Computed values

RbHgBr3 [Pm-3m]
functional: DFT (LDA)
remark: without LO-TO splitting
top optical phonon: 172 cm⁻¹

rock-salt yttrium arsenide [Fm-3m]
functional: DFT-PBEsol
remark: without LO-TO splitting
top optical phonon: 190 cm⁻¹

trigonal W3CrB8 [P3m1]
functional: SevenNet-l3i5 (machine-learned potential)
remark: without LO-TO splitting
top optical phonon: 784 cm⁻¹

orthorhombic Sn2HfTiO6 [Pmm2], at the lattice parameters of Pb2HfTiO6
functional: DFT-PBE
remark: without LO-TO splitting
top optical phonon: 734 cm⁻¹

Li2O [Fm-3m]
functional: DFT-PBEsol
remark: without LO-TO splitting
top optical phonon: 537 cm⁻¹
experimental value: highest zone-centre phonon 520 cm⁻¹ (antifluorite, powder, Raman spectroscopy)

tetragonal LaNaOS [P4/nmm]
functional: DFT-PBE
remark: doubtful: the pseudopotential, basis or grid may have caused an error; without LO-TO splitting
top optical phonon: 474 cm⁻¹

rhombohedral SrLi4CTe [R3m], 3 GPa
functional: PET-OMat-S (machine-learned potential)
remark: without LO-TO splitting
top optical phonon: 530 cm⁻¹

cubic indium suboxide [Pn-3m]
functional: DFT-PBE
remark: without LO-TO splitting
top optical phonon: 257 cm⁻¹

orthorhombic NbVCN [Pmm2]
functional: PET-OMat-S (machine-learned potential)
remark: without LO-TO splitting
top optical phonon: 624 cm⁻¹

zinc-blende ZnS [F-43m]
functional: DFT-PBEsol
remark: without LO-TO splitting
top optical phonon: 280 cm⁻¹
experimental value: highest zone-centre phonon 278 cm⁻¹ (at 16 K, by Raman scattering)

Cu3Au-type PaIr3, +2.4% (001) biaxial strain
functional: DFT-PBEsol
remark: without LO-TO splitting
top optical phonon: 166 cm⁻¹

2H-silver cobalt oxide [P6_3/mmc], +1.5% (0001) biaxial strain
functional: DFT (r2SCAN)
remark: without LO-TO splitting
top optical phonon: 671 cm⁻¹

Pb2FeTaO6 [P4/mmm]
functional: PET-OMat-S (machine-learned potential)
remark: without LO-TO splitting
top optical phonon: 703 cm⁻¹

NaCsGeBr6 [F-43m]
functional: PET-MAD-S 1.6 (machine-learned potential)
remark: without LO-TO splitting
top optical phonon: 210 cm⁻¹

rhombohedral BaTiO3 [R3m], +1.2% biaxial strain in the (0001) plane
functional: rigid-ion Morse (force field)
remark: doubtful; without LO-TO splitting
top optical phonon: 635 cm⁻¹
experimental value: unstrained BaTiO3 (R3m): highest zone-centre phonon 522 cm⁻¹ (single crystal, Raman scattering)

α-strontium disilicide, -3% (111) biaxial strain
functional: DFT-PBEsol
remark: without LO-TO splitting
top optical phonon: 458 cm⁻¹